crystal, space group, case, expt., method, remark, result
SiGeSe4O12, P-1, -, -, DFT (LDA), doubtful: it includes the strain energy of another functional's geometry, formation energy -1.49 eV per atom
Ca2AlF8, C2/m, -, -, r²SCAN+D3(BJ), -, volume 12.5 Å³ per atom
InKC2O6, "R-3, no. 148", +1.6% biaxial strain parallel to (0001), -, r²SCAN+D3(BJ)-ATM, without LO-TO splitting, highest zone-center phonon 1410 cm⁻¹
ordered In0.6Al0.4P0.6As0.4, "R3m, no. 160", -, -, BLYP, -, volume 26.5 Å³ per atom
ordered Hg0.25Zn0.75S0.75Te0.25, "R3m, no. 160", uniaxially strained by -0.8% along [1-100], -, DFT-r2SCAN, "doubtful: the cells may differ in a second way, such as a distortion that only some of them made, so their differences needn't come from the stated change", lowest optical phonon at the zone centre (negative if imaginary) 13.69 cm⁻¹
RuIr5, "P4/mmm, no. 123", -, -, DFT-r2SCAN, -, resistivity from phonons at 300 K (in the basal plane) 5.919 μΩ cm; resistivity from phonons at 300 K (along c) 7.396 μΩ cm; electron-phonon coupling constant λ 0.456; electrons' mean free path at 300 K 7.374 nm
Nb4ZnSnC2, P-6m2, -, -, SevenNet-0 (machine-learned potential), -, formation energy -0.44 eV per atom
PbBaCl4, "P4/mmm, no. 123", -, -, DFT-r2SCAN, -, lattice constant a 5.063 Å; lattice constant c 7.193 Å; density 4.380 g/cm³; mean distance to the nearest neighbour 3.077 Å
AlSc3Mg2O8, "R-3m, no. 166", -, -, PET-MAD-S 1.6 (machine-learned potential), -, shear modulus (Hill average) 84.55 GPa; Young's modulus (Hill average) 215.9 GPa; highest zone-centre vibration of the computed cell 661.3 cm⁻¹; energy of mixing from MgAl2O4 and MgSc2O4 in the Fd-3m structure 39.94 meV/atom; Poisson's ratio (Hill average) 0.277; longitudinal speed of sound in a polycrystal 8.786 km/s
ordered In0.2Ga0.4Al0.4N, "R3m, no. 160", -, -, SevenNet-l3i5 (machine-learned potential), -, bulk modulus 162 GPa
AlB4P3As2, R3m, at 6 GPa, -, DFT-r2SCAN, -, lowest optical phonon at the zone centre (negative if imaginary) 89.24 cm⁻¹
Mo2Ti3, "R-3m, no. 166", +2% biaxial strain parallel to (0001), -, DFT-PBEsol, -, "density of states within about 0.2 eV of the Fermi level 1.278 states/eV per atom; energy relative to the unstrained cell 11.09 meV/atom; mean in-plane stress, positive in tension 5.614 GPa"
ordered In0.25Ga0.25Al0.5P, "Amm2, no. 38", -0.5% biaxial strain parallel to (001), -, DFT-HSE06, -, theoretical band gap 2.11 eV
BaOs2O6, P-31m, -, -, HSE12, -, volume 14.9 Å³ per atom
ordered Ba0.25Sr0.75O, "Pm-3m, no. 221", +1% biaxial strain parallel to (001), -, LDA+SOC, -, volume 17.5 Å³ per atom
InLiNa2Br2Cl4, "P1, no. 1", -, -, PET-MAD-S 1.6 (machine-learned potential), -, formation energy -1.75 eV per atom
ordered Ge0.125Si0.875, "Cmm2, no. 35", cell parameters taken from SnSi7, -, SCAN, -, theoretical band gap 0.26 eV
MnP-type PdGe, "Pnma, no. 62", -, volume 15.75 Å³/atom (diffraction), PET-MAD-S 1.6 (machine-learned potential), -, volume 16.2 Å³ per atom
Al3AsSb2, "P3m1, no. 156", -, -, DFT-r2SCAN, -, volume 27.3 Å³ per atom
SnRh7, "Fm-3m, no. 225", -, -, DFT-PBEsol, doubtful, density of states within about 0.2 eV of the Fermi level 0.962 states/eV per atom
ordered AuIn0.5Al0.5SSe, "P1, no. 1", -, -, DFT-PBEsol, -, formation energy -0.42 eV per atom
Zn3PbSe4, "P-43m, no. 215", -, -, MACE-MPA-0 (machine-learned potential), without LO-TO splitting, highest zone-center phonon 170 cm⁻¹
AgSbF6, "R-3, no. 148", at 12 GPa, -, DFT-r2SCAN, without LO-TO splitting, highest zone-center phonon 681 cm⁻¹
ordered NaAl0.5Ga0.5S2, "I-42m, no. 121", -, -, DFT-r2SCAN, -, static dielectric constant 11.4
ordered W0.25Mo0.75SeTe, "P3m1, no. 156", strained +3.38% in shear between [1-100] and [11-20], -, SevenNet-l3i5+D3(BJ) (machine-learned potential), -, energy relative to the unstrained cell 2.233 meV/atom; shear stress 0.957 GPa
ordered Mg0.25Cd0.25Zn0.5Se0.75S0.25, "Cm, no. 8", -, -, r²SCAN+D3(BJ)-ATM, -, volume 23.9 Å³ per atom
BiPbPtO6, "P312, no. 149", -, -, HSE03, -, elastic constant C33 105.0 GPa; elastic constant C44 53.46 GPa; Poisson's ratio (Hill average) 0.291; longitudinal speed of sound in a polycrystal 4.332 km/s; transverse speed of sound in a polycrystal 2.350 km/s; elastic Debye temperature 325.9 K
full-Heusler GaRu2V, -, -, -, MS-PBEl, -, volume 13.4 Å³ per atom
GaRhCuTi, "F-43m, no. 216", -, -, DFT-r2SCAN, -, volume 13.8 Å³ per atom
ZnCu2GeTe4, "I-4, no. 82", -, -, DFT-PBEsol, -, lowest optical phonon at the zone centre (negative if imaginary) 53.06 cm⁻¹
MnGa, Cmcm, -, -, HISS, -, density of states within about 0.2 eV of the Fermi level 0.386 states/eV per atom; spin polarisation near the Fermi level -41.00 %; largest spin moment on one atom 4.330 μB
Ag2Ni3La, "Cmmm, no. 65", -, -, MACE-MPA-0 (machine-learned potential), -, lowest optical phonon at the zone centre (negative if imaginary) 49.84 cm⁻¹